Formula	Symmetry	System	Theory	Remark	Result	experiment
CaCd₄La	F4̄3m	-	PET-MAD-S 1.6 (machine-learned potential)	-	shear modulus (Hill average) 36.82 GPa; Young's modulus (Hill average) 90.35 GPa; elastic constant C11 103.0 GPa; elastic constant C12 31.16 GPa; elastic constant C44 37.44 GPa	-
B2 PtAl	Pm3̄m	-	PET-OMAD-S (machine-learned potential)	without LO-TO splitting	top optical phonon 225 cm⁻¹	-
Mn2Fe5Pt	Amm2	-	DFT-PBE	doubtful: it includes the strain energy of another functional's geometry	energy of formation 0.08 eV per atom	-
Gd₂Zn₂P₃	C2/m	-	PBE+U	-	largest spin moment on one atom 7.010 μB	-
TaNbN₂	Imm2	-	DFT-PBEsol	-	hole mass (harmonic mean over directions) 0.155 m_e; shear modulus (Hill average) 259.8 GPa; Young's modulus (Hill average) 625.0 GPa; Poisson's ratio (Hill average) 0.203; longitudinal speed of sound in a polycrystal 7.698 km/s	-
InGaSSe	-	freestanding sheet, biaxially strained in plane by -1%	DFT-r2SCAN	doubtful	ionization potential 5.96 eV	-
ε-FeSi	-	under uniaxial strain of -0.8% in the [111] direction	DFT-PBEsol	-	volume 10.6 Å³ per atom	-
CdSnSSe	P4/mmm	-	DFT-PBE	-	density of states within about 0.2 eV of the Fermi level 0.175 states/eV per atom; mean Fermi velocity 7.385 10⁵ m/s	-
SiGe₅N₈	Pm	-1.5% biaxial strain parallel to (001)	DFT-r2SCAN	-	mean electron mass 0.30 electron masses	-
cubic perovskite MgZrO₃	-	-	PBE0@PBE	-	theoretical band gap 2.84 eV	-
zinc-blende InSb	F-43m	-	PBEsol+D3(BJ)	without LO-TO splitting	top optical phonon 182 cm⁻¹	highest zone-centre phonon = 180 cm⁻¹ (zinc blende, Raman spectroscopy)
Ag₂Cu₃Cl₄Br	R3m	-	DFT-PBE	-	volume 23.1 Å³ per atom	-
Al2O3	R3m	+2.4% uniaxial strain along [0001]	HSE06@PBE	-	theoretical smallest direct gap 5.676 eV	unstrained Al2O3 (hR10, R-3c): band gap = 8.7 eV (ceramic, >99% purity)
V4CoB2Ge	I4/mcm	-	DFT-PBE	-	largest spin moment on one atom 0.590 μB	-
Mo3ReS8	Imm2	at 1 GPa	GFN1-xTB (tight binding)	doubtful: it relaxed to a cell whose proportions differ from the given one's by over 8%	density of states within about 0.4 eV of the Fermi level 0.228 states/eV per atom	-
Ag₂SnWS₆	R3	-	DFT-r2SCAN	doubtful: it includes the strain energy of another functional's geometry	energy of formation -0.25 eV per atom	-